Simulation summary

PET-OMat-S+D3(BJ) (machine-learned potential) run on C16H22O8 [No. 2], pressurized to 1 GPa finished: volume = 9 Å³ per atom; vs measured: C16H22O8 (P-1) at ambient pressure: volume 9.77 Å³/atom (293 K, diffraction)
N12 run on D019 Ti3Al, -1% (11-20) biaxial strain finished: volume = 16 Å³ per atom; vs measured: unstrained Ti3Al (P63/mmc): volume 16.72 Å³/atom (300 K, diffraction)
MACE-MPA-0 (machine-learned potential) run on CrPt2Al4 [No. 166] finished: volume = 15 Å³ per atom
BLYP run on IrRhGe4 [P4/mmm] finished: volume = 19 Å³ per atom
optB88-vdW run on Y2O2Te [No. 139], -1% (110) biaxial strain finished: volume = 19 Å³ per atom
PBEsol run on Al2Zr2Se3S3 [No. 6] finished: volume = 20 Å³ per atom
PBEsol run on CrRu2MgZn [Pmmn], +1.5% biaxial strain in the (100) plane finished: volume = 14 Å³ per atom
HSE06 run on CrFe2Ni9 [No. 123] finished: volume = 11 Å³ per atom
r2SCAN run on SrScAg2Ga2 [No. 164] finished: volume = 22 Å³ per atom
r2SCAN run on W3MoGe2Si6 [No. 6], under uniaxial strain of +3% in the [010] direction finished: volume = 14 Å³ per atom
SevenNet-0 (machine-learned potential) run on Co7Ni [No. 225] finished: volume = 11 Å³ per atom
r2SCAN run on ZnCd3TeSe3 [No. 160] finished: volume = 29 Å³ per atom